Crystal	Symmetry	System	Method	Remark	Result	measured
tetragonal Ba2ZnN2	I4/mmm	-	DFT-PBEsol	-	volume 21.9 Å³ per atom	volume = 22.51 Å³/atom (diffraction)
rhombohedral AlBN2	R3m	uniaxial [0001] strain of -1%	PET-OMAD-S (machine-learned potential)	-	energy relative to the unstrained cell 1.643 meV/atom; uniaxial stress, positive in tension -6.283 GPa	-
cubic ordered Rb0.75K0.25Cl	Pm-3m	-	DFT-PBEsol	-	volume 34.0 Å³ per atom	-
tetragonal TiSiO4	I-4m2	-	rigid-ion Morse (force field)	-	bulk modulus 224 GPa	-
cubic NbWMo2	Fm-3m	-	DFT-r2SCAN	without LO-TO splitting	highest zone-center phonon frequency 252 cm⁻¹	-
hexagonal BaAuSb	P6_3/mmc	-	PET-OMAD-S (machine-learned potential)	-	bulk modulus 49 GPa	-
tetragonal K2CaF4	I4/mmm	-	DFT-r2SCAN	-	volume 18.5 Å³ per atom	-
tetragonal HfZrCAs	P4/mmm	-	SevenNet-0 (machine-learned potential)	-	elastic constant C44 60.57 GPa; Poisson's ratio (Hill average) 0.260; longitudinal speed of sound in a polycrystal 5.346 km/s; transverse speed of sound in a polycrystal 3.046 km/s; elastic Debye temperature 396.8 K	-
rocksalt LaAs	Fm-3m	-	DFT-PBE	-	density of states within about 0.2 eV of the Fermi level 0.083 states/eV per atom	-
cubic HfPdSi	F-43m	-	DFT-r2SCAN	-	calculated smallest direct gap 1.752 eV	-
L12 Ni3Ge	Pm-3m	same cell size and shape as Ni3Si	DFT-PBEsol	-	calculated band gap 0.00 eV	-
cristobalite-type BPO4	I-4	+1.5% biaxial strain in the (001) plane, other dimensions held	DFT-r2SCAN	doubtful	longest distance from O to its first shell of neighbours 1.528 Å	-